First-principles data

Cs2Ti(TeO3)3 (#176)
functional: r²SCANh
calculated band gap Eg: 3.79 eV

KMn2Cl6 (P-31m)
functional: PBE
mean atomic volume: 28.0 Å3/atom

MnCr4S8 (#216)
functional: r2SCAN
mean atomic volume: 18.6 Å3/atom

KTlI2 (#12)
functional: r2SCAN
mean atomic volume: 49.1 Å3/atom

ilmenite-type MnSnO3
functional: PBE
mean atomic volume: 12.4 Å3/atom
experiment: volume = 12.02 Å³/atom (diffraction)

Fe2O3(OH) (#12)
functional: r²SCAN+rVV10
density: 4.81 g cm⁻³
energy above the lowest-energy combination of other phases: 53 meV atom⁻¹
cohesive energy per atom: 4.79 eV atom⁻¹
DOS at EF: 0.23 per eV per atom

LiCuCl2 (#122)
functional: PBE
density: 2.87 g cm⁻³
energy above the lowest-energy combination of other phases: 22 meV atom⁻¹
cohesive energy per atom: 3.14 eV atom⁻¹

Pb2GeSiO6 (Pmn21)
functional: r2SCAN
calculated band gap Eg: 3.64 eV

RbKAu2Te2 (#164)
functional: r²SCAN+rVV10
density: 6.76 g cm⁻³
energy above the lowest-energy combination of other phases: 2 meV atom⁻¹
cohesive energy per atom: 3.11 eV atom⁻¹
DOS at EF: 0.02 per eV per atom

WReAlSi3 (#99)
functional: r2SCAN
ΔEf: -0.40 eV atom⁻¹

Mg3Cd3Bi4 (#6)
functional: r2SCAN
density: 7.28 g cm⁻³
energy above the lowest-energy combination of other phases: 25 meV atom⁻¹
cohesive energy per atom: 1.88 eV atom⁻¹
DOS at EF: 0.15 per eV per atom

ErNi2B2 (#15)
functional: PBE
ΔEf: -0.42 eV atom⁻¹